Simulation summary

Q: What does HISS give for CoRhPt$_4$Al$_6$ (No. 139)?
A: The volume is 13.6 Å³ per atom.

Q: What does HISS+SOC give for CaLaZnTaO$_6$ (No. 8)?
A: The volume is 12.4 Å³ per atom.

Q: What does MS0 give for rock-salt calcium oxide ((111) in-plane biaxial strain of -3%)?
A: The volume is 13.5 Å³ per atom.
Measurements on unstrained CaO (Fm-3m) find a volume of 13.95 Å³/atom (298 K, diffraction).

Q: What does r2SCAN+D3(BJ) give for TaSnS3Se (P3m1)?
A: The volume is 21.6 Å³ per atom.

Q: What does TPSS give for Mg3InN3 (P4/mmm)?
A: The volume is 12.7 Å³ per atom.

Q: What does EAM (force field) give for WPd$_2$ (No. 71) ((001) in-plane biaxial strain of +1%)?
A: The volume is 16.2 Å³ per atom.

Q: What does GFN1-xTB (tight binding) give for Mo$_2$W$_2$Se$_7$S (No. 8) (remark: doubtful: it relaxed to a cell whose proportions differ from the given one's by over 8%)?
A: The volume is 19.0 Å³ per atom.

Task: estimate the PET-MAD-S 1.6+D3(BJ) (machine-learned potential) result for CsRbSbF$_5$ (No. 38) ((100) in-plane biaxial strain of -1.6%).
Answer: volume 19.3 Å³ per atom

Task: estimate the Stillinger-Weber (force field) result for Hg$_4$SSe$_2$Te (No. 160).
Answer: volume 28.6 Å³ per atom

Q: What does DFT-PBEsol give for RbMgAuTe$_2$ (No. 67)?
A: The volume is 32.9 Å³ per atom.

Task: estimate the SevenNet-0 (machine-learned potential) result for La$_2$AsS (No. 123).
Answer: volume 27.4 Å³ per atom

Task: estimate the MACE-MPA-0 (machine-learned potential) result for AlB2N3 (I-4m2) (at 3 GPa).
Answer: volume 7.3 Å³ per atom

Q: What does r2SCAN+D3(BJ) give for silicon mononitride (No. 58)?
A: The volume is 12.4 Å³ per atom.

Q: What does DFT-HSE06 give for AuSn$_2$ (No. 58) ((010) in-plane biaxial strain of +4.5%)?
A: The volume is 26.3 Å³ per atom.
Experiment gives unstrained AuSn2 (Pbca) a volume of 23.88 Å³/atom (diffraction).

Task: estimate the DFT-PBEsol result for Ta$_8$SiC$_3$ (No. 164).
Answer: volume 14.6 Å³ per atom

Task: estimate the DFT-PBEsol result for InPS (No. 11).
Answer: volume 20.0 Å³ per atom